| Formula | Symmetry | Case | Method | Remark | Result | measured |
|---|---|---|---|---|---|---|
| ordered Sn0.5Si0.5O2 | Pmma, orthorhombic | - | DFT-PBE | doubtful | hole effective mass mh* harmonically averaged over directions 1.560 m_0 | - |
| Pb3Sn3WO12 | R3 | - | DFT-PBEsol | - | hole effective mass mh* harmonically averaged over directions 2.944 m_0 | - |
| In4AlN5 | C2/m | +2% biaxial strain in the (001) plane | PBE+D3 | - | hole effective mass mh* harmonically averaged over directions 0.608 m_0 | - |
| PbZrBa2O6 | Fm-3m, cubic | +1.5% biaxial strain parallel to (111) | r2SCAN+rVV10 | - | hole effective mass mh* harmonically averaged over directions 1.321 m_0 | - |
| SnHf2Pb3O9 | Pm, monoclinic | lattice parameters set to Pb3Ti2SnO9 values | rSCAN | doubtful | hole effective mass mh* harmonically averaged over directions 0.680 m_0 | - |
| TaInCa2O6 | I4/m, tetragonal | lattice parameters set to Sr2InTaO6 values | DFT-r2SCAN | doubtful | hole effective mass mh* harmonically averaged over directions 8.110 m_0 | - |
| AlSb | - | +2% biaxial strain parallel to (111) | DFT-PBE | - | hole effective mass mh* harmonically averaged over directions 0.153 m_0; strain energy Es 8.017 meV/atom; avg. in-plane stress (+ = tension) 2.065 GPa | unstrained AlSb (F-43m): hole mass = 0.4 m_e |
| ScBa2SbO6 | P4/mmm, tetragonal | - | DFT-r2SCAN | doubtful | hole effective mass mh* harmonically averaged over directions 1.641 m_0 | - |
| Mg2GeSiO6 | R3 | - | DFT-PBEsol | - | hole effective mass mh* harmonically averaged over directions 2.185 m_0; Voigt–Reuss–Hill shear modulus 110.2 GPa; VRH-averaged elastic modulus E 276.1 GPa; second-order elastic constant C11 392.1 GPa; second-order elastic constant C12 143.0 GPa | - |
| Sc2Y3In3O12 | R3 | - | LAK | doubtful | hole effective mass mh* harmonically averaged over directions 2.857 m_0 | - |
| TaZrBaNaO6 | F-43m, cubic | - | optB88-vdW | doubtful | hole effective mass mh* harmonically averaged over directions 1.510 m_0 | - |
| Hg5CdTe6 | C2, monoclinic | +2% biaxial strain parallel to (001) | GLLB-SC | - | hole effective mass mh* harmonically averaged over directions 0.695 m_0 | - |
| ordered Ba0.5Ca0.5TiO3 | P4mm, tetragonal | - | PBEsol+U | doubtful | hole effective mass mh* harmonically averaged over directions 1.373 m_0 | - |
| Cd5Mg5S2Se8 | Cm | - | DFT-PBE | - | hole effective mass mh* harmonically averaged over directions 0.415 m_0 | - |
| ordered SnGe1.5Si0.5N4 | C2, monoclinic | +1.2% biaxial strain parallel to (001) | DFT-PBE | doubtful | hole effective mass mh* harmonically averaged over directions 2.224 m_0 | - |
| BiMnNa | P4/nmm, tetragonal | +1.5% biaxial strain parallel to (110) | TASK | - | hole effective mass mh* harmonically averaged over directions 0.314 m_0; largest atomic spin magnetic moment 4.344 Bohr magnetons | unstrained BiMnNa (P4/nmm): ordered moment = 4.5 μB (for Mn, give or take 0.1, at 16 K, by neutron diffraction) |